C6H6Cl3N3O2 (P21/c): theory against experiment

Volume. Calculations give 11.86 Å³/atom with r2SCAN+rVV10. Measurements give 12.80 Å³/atom (298 K, diffraction).